DFT results

compound, space group, case, theory, remark, calculated electronic band gap [eV], expt.
ZnSnN2, "Cm, No. 8", -, PBEsol, -, 0.0, -
NbSnSe2Te2, "P2/m, No. 10", lattice parameters set to NbPtSe2Te2 values, PBE, -, 0.0, -
TlGaBi2, "P4/mmm, No. 123", -, r²SCAN+SOC, -, 0.0, -
InAl2B3N6, "P-6m2, No. 187", -, r²SCAN, -, 0.0, -
B5P3AsSb, "R3m, No. 160", -, r²SCAN, -, 0.2, -
Mg2Bi, "Fm-3m, No. 225", -, PW91, -, 0.0, -
MgSn5O6, "P4mm, No. 99", (001) plane strained biaxially by +1.6%, r²SCAN+D3(BJ), -, 0.8, -
C, -, "freestanding sheet, +2% equibiaxial in-plane strain", r²SCAN, -, 0.0, -
tetragonal zircon BiVO4, "I41/amd, No. 141", (001) plane strained biaxially by -2.4%, LDA, -, 2.4, -
PCl3, R-3, at 1 GPa, GW (G₀W₀@PBE), -, 5.8, -
CuAu-ordered Ga2PAs, -, (001) plane strained biaxially by +1%, GW (G₀W₀@PBE), -, 1.2, "unstrained Ga2PAs (alloy, F-43m): band gap = 2.0 eV (300 K)"
InAl3P3As, "Pmm2, No. 25", -, HSE06, -, 2.1, -
NbWTi2O8, "Pm, No. 6", "+3.6% (100) biaxial strain, out-of-plane dimension fixed", PBE, -, 0.0, -
TiZr2S6, -, "freestanding sheet, uniaxial strain εyy = +1.2%, y in-plane and ⊥ shortest lattice vector", HSE03, -, 1.2, -
MgZnO2, R-3m, -1% biaxial strain in the (0001) plane, r²SCAN, -, 3.7, Mg0.5Zn0.5O (alloy): band gap = 4.5 eV (film)
In3Sr, P63/mmc, -, PBE+D3, -, 0.0, -
SnO2, P6222, -, HSE06@PBE, -, 3.7, "SnO2 (rutile, P42/mnm): band gap = 3.7 eV"
PdAu, "R-3m, No. 166", under uniaxial strain of +2.4% in the [1-100] direction, PBEsol, -, 0.0, -
Y2ScAlO6, "P4/mmm, No. 123", -, B3LYP, -, 4.3, -
SiO2, "Pna21, No. 33", -, HSE06@PBE, -, 7.4, "SiO2 (amorphous, fused silica): band gap = 9.0 eV (298 K)"
spinel Sn3N4, -, -, HSE06@PBE, -, 1.5, "band gap = 1.55 eV (γ, spinel)"
Cd3PBi, "P3m1, No. 156", P = 2 GPa, revPBE+D3(BJ), -, 0.0, -
Pb2HfSnO6, P4/mmm, -, r²SCAN+rVV10, -, 2.9, -
YAlN2, "I41/amd, No. 141", lattice parameters set to YScN2 values, r²SCAN, -, 1.8, -
InAlSeTe, "P3m1, No. 156", (0001) plane strained biaxially by +1.6%, HSE06@PBE, -, 0.8, -
W3MoS8, "P-6m2, No. 187", (0001) plane strained biaxially by -1.2%, GFN1-xTB (tight binding), -, 1.1, "Mo0.25W0.75S2 (alloy, P63/mmc): band gap = 2.27 eV (1 layer, 300 K, scanning tunnelling spectroscopy)"
YNbO4, "P21, No. 4", "-2.4% (100) biaxial strain, out-of-plane dimension fixed", GW (G₀W₀@PBE), -, 3.7, "unstrained YNbO4 (monoclinic fergusonite, C2/c): band gap = 4.56 eV (powder, 300 K, diffuse reflectance)"
FeSi-type RuSi, P213, "-2.25% biaxial strain in the (001) plane, other dimensions held", HSE06, "doubtful: the step to a band edge, which was taken from another method's bands, may not hold here", 0.6, unstrained RuSi (P213): band gap = 0.31 eV (activated resistivity)
SnTe, -, "freestanding sheet, uniaxial strain εyy = -0.75%, y in-plane and ⊥ shortest lattice vector", HSE06@PBE, "doubtful: the k-points may have missed a band edge, or a crossing of bands", 0.8, -
Mo4S7Se, Pm, -4.5% biaxial strain in the (001) plane, LDA, -, 0.9, -
spinel ZnCr2S4, "Fd-3m, No. 227", "-1.5% uniaxial deformation along [001], cell otherwise fixed", PBE0, -, 2.3, -
BiS3, R3m, -, PBE+D3(BJ), -, 0.0, -